formula; space group; system; method; cell volume per atom [Å³/atom]; measured
ZrTi3Ag4In4; P-43m; -; SG4; 20.8; -
tetragonal Ba2HfS4; I4/mmm; -0.75% biaxial strain in the (001) plane; DFT-LDA; 25.7; -
LaNi2Si2; I4/mmm; -; DFT-LDA; 15.5; -
tetragonal Zn2GeO4; I-42m; -; MACE-MPA-0 (machine-learned potential); 13.7; Zn2GeO4 (R-3): volume 13.41 Å³/atom (diffraction)
hexagonal NbIrIn; P-62m; -; r2SCAN meta-GGA; 17.2; -
triclinic ZnScInSSe3; P1; -; PET-OMat-S (machine-learned potential); 27.8; -
cubic perovskite CaSnO3; Pm-3m; -; optB88-vdW; 13.4; volume 10.97 Å³/atom (diffraction)
MoAlGe; P3212; -; MACE-MPA-0 (machine-learned potential); 15.2; -
orthorhombic Co2Pd3Pt3; Fmmm; -; HSE06 hybrid DFT; 14.6; -
monoclinic Ag2CdSiSe3Te; Cm; +1.5% biaxial strain in the (100) plane; HSE06 hybrid DFT; 27.8; -
Na2Ca2SbBi; P4mm; -; SevenNet-0 (machine-learned potential); 35.3; -
tetragonal CaCu2SiAs; I4mm; -; r2SCAN+rVV10; 16.6; -